First-principles data

Calculations on Fe2Sb3Se in Pm, no. 6 with r2SCAN meta-GGA yield an atomic volume of 20 Å3/atom.
Calculations on K2FeSe2 in Ibam with r2SCAN+rVV10 yield an atomic volume of 28 Å3/atom.
Calculations on Ga2LaPd4Y2 in C2/m, no. 12 with r2SCAN meta-GGA yield an atomic volume of 21 Å3/atom.
With r2SCAN+U, we obtain for K4MnNp3O12 in Im-3m, no. 229 an atomic volume of 15 Å3/atom.
Calculations on ZrPd6Ag in P4/mmm with r2SCAN meta-GGA yield an atomic volume of 16 Å3/atom.
Calculations on caesium nitrite in P3_121, no. 152 with r2SCAN meta-GGA yield an atomic volume of 20 Å3/atom.
Calculations on CdCl6Mn2 in P-31m, no. 162 with r2SCAN+U+rVV10 yield an atomic volume of 23 Å3/atom.
As measured, Na3O2Tl (Pnma) has a volume of 17.18 Å³/atom (diffraction). Calculations on Na3O2Tl in Pnma, no. 62 with r2SCAN meta-GGA yield an atomic volume of 17 Å3/atom.
Calculations on Ni5S2Si in I4/mmm, no. 139 with r2SCAN+rVV10 yield an atomic volume of 13 Å3/atom.
With r2SCAN meta-GGA, we obtain for C2CaCuO6 in P-1, no. 2 an atomic volume of 11 Å3/atom.
With r2SCAN meta-GGA, we obtain for Ag6Ga4Sr in P-6m2, no. 187 an atomic volume of 19 Å3/atom.
With r2SCAN meta-GGA, we obtain for AuMg2Pd4Te in R-3m, no. 166 an atomic volume of 17 Å3/atom.
With r2SCAN meta-GGA, we obtain for Cs2CuH5 in I4mm, no. 107 an atomic volume of 22 Å3/atom.
With r2SCAN meta-GGA, we obtain for Cu3Pd2Y2 in C2/m, no. 12 an atomic volume of 18 Å3/atom.
With r2SCAN meta-GGA, we obtain for Ba5ClO15Re3 in P6_3cm, no. 185 an atomic volume of 17 Å3/atom.
Calculations on Ni6CuZn in P-6m2 with r2SCAN meta-GGA yield an atomic volume of 11 Å3/atom.